HSE06 gives LiSrSb (space group Pnma, No. 62) a theoretical smallest direct gap of 1.20 eV. r2SCAN gives CuMn2InS4 (space group Pm, No. 6) a theoretical smallest direct gap of 0.32 eV. HSE06 gives BaLa2S4 (space group I-42d, No. 122) a theoretical smallest direct gap of 3.07 eV. HSE06 gives corundum-type In2O3 (space group R-3c, No. 167) a theoretical smallest direct gap of 2.74 eV. As measured, In2O3 (Ia-3) has an optical gap of 3.7 eV (roughly, the onset of strong absorption, above a weak onset, at an unstated temperature). HSE06 predicts that ScAlBr6 (space group P312) has a theoretical smallest direct gap of 4.11 eV. HSE06 gives Pb2(I2)(CO3)2 (space group P2_1/c, No. 14) a theoretical smallest direct gap of 1.74 eV. optB86b-vdW gives TlBiS2 (space group P6_3/mmc, No. 194) a theoretical smallest direct gap of 0.54 eV. Experimentally, TlBiS2 (R-3m) has a band gap of 0.4 eV. r2SCAN gives NaMgNbO4 (space group P3, No. 143) a theoretical smallest direct gap of 3.99 eV. HSE06 predicts that Na4Mg5Se5Cl4 (space group Pmmn, No. 59) has a theoretical smallest direct gap of 2.85 eV. r²SCAN+rVV10 gives SrAu2GeSe4 (space group I222, No. 23) a theoretical smallest direct gap of 0.71 eV. HSE06 predicts that SbOBr (space group P2_1, No. 4) has a theoretical smallest direct gap of 3.94 eV. r2SCAN gives Na3LiBe2F8 (space group C2/c, No. 15) a theoretical smallest direct gap of 8.20 eV. r2SCAN predicts that Rb2TlSn3F9 (space group Amm2) has a theoretical smallest direct gap of 3.90 eV. HSE06 predicts that InBr2 (space group Pnna) has a theoretical smallest direct gap of 2.80 eV. HSE06 gives TlAl3(BO3)4 (space group R32, No. 155) a theoretical smallest direct gap of 3.40 eV. PBEsol gives BaSnTe2 (space group R-3m) a theoretical smallest direct gap of 1.21 eV. HSE06 gives delafossite CuInO2 a theoretical smallest direct gap of 2.65 eV, a density of 6.37 g cm⁻³ and an energy above the lowest-energy combination of other phases of -9 meV per atom. HSE06 gives LaZnGeI (space group P-3m1, No. 164) a theoretical smallest direct gap of 1.33 eV. r²SCAN+rVV10 predicts that RbClF2 (space group I4/mcm, No. 140) has a theoretical smallest direct gap of 3.81 eV. HSE06 predicts that PmTaO4 (space group P2/c, No. 13) (remark: 4f levels left out) has a theoretical smallest direct gap of 6.00 eV. HSE06 gives LuZn3AuSe5 (space group P3m1, No. 156) a theoretical smallest direct gap of 1.96 eV. HSE06 predicts that FeAuSe2 (space group I-42d) has a theoretical smallest direct gap of 1.36 eV. HSE06 predicts that Pb2HoBiO6 (space group R3, No. 146) (remark: 4f levels left out) has a theoretical smallest direct gap of 3.06 eV. HSE06 gives Rb2TeBr2Cl4 (space group I4/m, No. 87) a theoretical smallest direct gap of 3.25 eV.